First-principles data

PET-MAD-S 1.6 (machine-learned potential) gives Nb$_3$V$_2$Cr (Cmmm) (ε$_{biax}$ = +1.2% in the (001) plane) (remark: without LO-TO splitting) a highest optical phonon frequency at Γ of 241 cm⁻¹. DFT-PBEsol gives Rb$_2$PtS$_2$ (Immm) (in the unit cell of K$_2$PtS$_2$) (remark: without LO-TO splitting) a highest optical phonon frequency at Γ of 366 cm⁻¹. DFT-PBEsol predicts that InAl$_2$BAs$_4$ (Amm2) (remark: without LO-TO splitting) has a highest optical phonon frequency at Γ of 525 cm⁻¹. vdW-DF3-opt2 gives K$_2$GaInO$_4$ (P2/m) (remark: without LO-TO splitting) a highest optical phonon frequency at Γ of 517 cm⁻¹. PET-OMAD-S (machine-learned potential) gives MgZn$_4$SSe$_4$ (R3m) (remark: without LO-TO splitting) a highest optical phonon frequency at Γ of 337 cm⁻¹. MACE-MPA-0 (machine-learned potential) predicts that CoPdAgIn (Pmmm) (in the unit cell of PtPdAgIn) (remark: without LO-TO splitting) has a highest optical phonon frequency at Γ of 153 cm⁻¹. DFT-HSE06 gives NaAlPb$_2$O$_6$ (R3) (remark: without LO-TO splitting) a highest optical phonon frequency at Γ of 662 cm⁻¹. Measurements on unstrained H2CdO2 (P-3m1) find a highest zone-centre phonon of 3607 cm⁻¹ (powder, infrared absorption). DFT-r2SCAN predicts that H2CdO2 (Cm) (+3% biaxial strain in the (001) plane, other dimensions held) (remark: without LO-TO splitting) has a highest optical phonon frequency at Γ of 3768 cm⁻¹. DFT-PBEsol gives TlHfS$_2$Cl (P2$_1$/m) (uniaxially strained by +3% along [010], zero transverse strain) (remark: without LO-TO splitting) a highest optical phonon frequency at Γ of 322 cm⁻¹. r2SCAN+D3(BJ)-ATM gives Na2PdO3 (C2/m) (remark: without LO-TO splitting) a highest optical phonon frequency at Γ of 559 cm⁻¹. PET-OMat-S (machine-learned potential) gives NiAu (P4/nmm) (under 4 GPa) (remark: without LO-TO splitting) a highest optical phonon frequency at Γ of 243 cm⁻¹. DFT-HSE06 gives MgTaAu$_2$ (Pmmm) (remark: without LO-TO splitting) a highest optical phonon frequency at Γ of 230 cm⁻¹. HSEsol predicts that FePt$_2$Ni (P4/mmm) (remark: without LO-TO splitting) has a highest optical phonon frequency at Γ of 247 cm⁻¹. DFT-PBEsol gives Cd$_7$S$_4$Se$_3$ (R3m) (remark: without LO-TO splitting) a highest optical phonon frequency at Γ of 289 cm⁻¹. DFT-r2SCAN gives Mg$_4$ZnS$_2$Se$_3$ (Imm2) ((001)-plane biaxial strain: +1.5%, cell clamped out of plane) (remark: without LO-TO splitting) a highest optical phonon frequency at Γ of 356 cm⁻¹. r2SCAN+D3(BJ) gives VZrS$_3$Te (P3m1) (in the unit cell of HfZrS$_3$Te) (remark: without LO-TO splitting) a highest optical phonon frequency at Γ of 330 cm⁻¹. SevenNet-l3i5+D3(BJ) (machine-learned potential) predicts that Kr (krypton) (Pm$\bar{3}$n) (remark: without LO-TO splitting) has a highest optical phonon frequency at Γ of 94 cm⁻¹. DFT-PBEsol gives Ag2HgSnS2Se2 (Fmm2) (-2.4% biaxial strain in the (001) plane) (remark: without LO-TO splitting) a highest optical phonon frequency at Γ of 314 cm⁻¹. DFT-PBEsol gives InGa$_3$N$_4$ (Pm) (remark: without LO-TO splitting) a highest optical phonon frequency at Γ of 686 cm⁻¹. rVV10 predicts that Si2Sb2TeSe5 (P1) (at 2 GPa) (remark: without LO-TO splitting) has a highest optical phonon frequency at Γ of 509 cm⁻¹. DFT-r2SCAN gives InAl$_3$PAs$_3$ (Pmm2) (remark: without LO-TO splitting) a highest optical phonon frequency at Γ of 420 cm⁻¹. DFT-PBEsol predicts that MgHgSe$_2$ (P2$_1$/m) (remark: without LO-TO splitting) has a highest optical phonon frequency at Γ of 316 cm⁻¹. DFT-r2SCAN gives Mn$_2$OSe (I$\bar{4}$2d) (remark: not the ground state; without LO-TO splitting) a highest optical phonon frequency at Γ of 437 cm⁻¹. DFT-r2SCAN gives MgIn$_3$O (Pm$\bar{3}$m) (remark: without LO-TO splitting) a highest optical phonon frequency at Γ of 136 cm⁻¹. DFT-r2SCAN gives CdZn$_3$S$_4$ (R3m) (under 6 GPa) (remark: without LO-TO splitting) a highest optical phonon frequency at Γ of 379 cm⁻¹. DFT-PBEsol gives MgLu$_2$IrO$_6$ (R$\bar{3}$) (remark: without LO-TO splitting) a highest optical phonon frequency at Γ of 686 cm⁻¹. r2SCAN+rVV10 predicts that CuSiS$_3$ (C2/m) (remark: without LO-TO splitting) has a highest optical phonon frequency at Γ of 582 cm⁻¹. Hartree-Fock predicts that La$_2$Mn$_2$O$_3$Te$_2$ (I4/mmm) (ε$_{biax}$ = -2.4% in the (100) plane) (remark: without LO-TO splitting) has a highest optical phonon frequency at Γ of 482 cm⁻¹. DFT-r2SCAN gives LaFe$_2$Ge$_2$ (I4/mmm) (uniaxial strain ε = -0.8% along [100]) (remark: without LO-TO splitting) a highest optical phonon frequency at Γ of 320 cm⁻¹. MACE-MPA-0 (machine-learned potential) predicts that Ni$_7$Ge (Fm$\bar{3}$m) (remark: without LO-TO splitting) has a highest optical phonon frequency at Γ of 280 cm⁻¹. DFT-r2SCAN gives Rh$_2$Co$_3$Ni (C2/m) (uniaxial strain ε = +2% along [001]) (remark: without LO-TO splitting) a highest optical phonon frequency at Γ of 270 cm⁻¹. PET-MAD-S 1.6 (machine-learned potential) predicts that InGa$_4$P$_3$As$_2$ (I$\bar{4}$m2) (remark: without LO-TO splitting) has a highest optical phonon frequency at Γ of 367 cm⁻¹.